First-principles data

Q: What does WC give for ordered PdGe₀.₂₅Si₀.₇₅ (Pm) (remark: doubtful: the average over energy may be far from the value at the Fermi level itself, and can even change the other way)?
A: The mean density of states in a window of roughly ±0.4 eV centred on EF is 0.279 states/eV per atom.

Q: What does WC give for the (001) surface of Cu4TiS4 (I-42m) (15.7 Å film) (remark: doubtful: it includes the strain energy of another functional's geometry)?
A: The surface energy per unit area is 0.33 J/m^2.

In experiments on Pd (Fm-3m), the shear modulus is 48.3 GPa, the Young's modulus is 124 GPa (in tension), the C11 is 227 GPa (single crystal), the C12 is 176.1 GPa (0 K, low-temperature limit), the C44 is 71.73 GPa (cubic, single crystal, 300 K) and the Poisson's ratio is 0.394 (fcc).
Task: estimate the PBEsol result for face-centered cubic Pd.
Answer: G_VRH 51.66 GPa, polycrystalline Young's modulus (Hill) 143.0 GPa, elastic stiffness c11 243.7 GPa, elastic stiffness c12 186.7 GPa, elastic stiffness c44 76.86 GPa and νH 0.384

Task: estimate the vdW-DF-cx result for a neutral Te vacancy defect (site 3 of 3) in ordered HfS₀.₅Se₀.₇₅Te₀.₇₅ (P3m1) (36-atom supercell).
Answer: mean density of states in a window of roughly ±0.4 eV centred on EF 0.309 states/eV per atom

Q: What does r2SCAN+D3(BJ) give for the (110) surface of AlSb (F-43m) (4.4 Å film)?
A: The surface energy per unit area is 0.65 J/m^2.

Task: estimate the RPBE result for ordered CoNiAl₁.₅In₀.₅ (I4mm) (remark: doubtful: it includes the strain energy of another functional's geometry).
Answer: enthalpy of mixing ΔH_mix from the P4/mmm end members CoNiIn₂ and CoNiAl₂ 51.21 meV/atom

Task: estimate the PBEsol result for a slab model of the (112̄0) surface of TaC (ca. 8 Å thick, outermost tantalum exchanged for vanadium).
Answer: vacuum work function 4.07 eV

Q: What does r2SCAN give for the (001) surface plane of B1 MgSe (16.3-Å-thick slab)?
A: The mean NN distance is 2.688 Å, the slab thickness between the outermost nuclei is 13.85 Å and the shortest nearest-neighbor distance is 2.612 Å.

Q: What does PBEsol give for the (110) surface plane of CdAgLi₂ (F4̄3m) (11.4-Å-thick slab) (remark: doubtful)?
A: The mean density of states in a window of roughly ±0.2 eV centred on EF is 0.396 states/eV per atom.

Task: estimate the MACE-MPA-0 (machine-learned potential) result for ordered NaMgSb₀.₅P₀.₅ (Cm).
Answer: polycrystalline transverse sound velocity 2.275 km/s and θD from the mean sound velocity 245.7 K

Q: What does r2SCAN give for the (110) surface plane of zinc-blende CuI (18.9-Å-thick slab) (remark: doubtful: it includes the strain energy of another functional's geometry)?
A: The surface energy per unit area is 0.14 J/m^2.

Task: estimate the PBEsol result for a Li-on-Cu substitution in Al₃CuNi (P3̄m1) (1 of 6 replaced).
Answer: mean density of states in a window of roughly ±0.4 eV centred on EF 0.207 states/eV per atom

Q: What does PBEsol give for the (010) surface of CoNiCu (Imm2) (7.2 Å film)?
A: The vacuum work function is 4.50 eV.

Q: What does PBEsol give for MgCdSSe (R3m)?
A: The atomic volume is 25.7 Å³/atom.

Q: What does r2SCAN+D4 give for BiCsO₃ (Pm3̄m)?
A: The mean density of states in a window of roughly ±0.4 eV centred on EF is 0.374 states/eV per atom.

Q: What does PBE give for the (11-20) surface of PbCdSSe (R3m) (8.3 Å film)?
A: The electron affinity χ is 3.51 eV.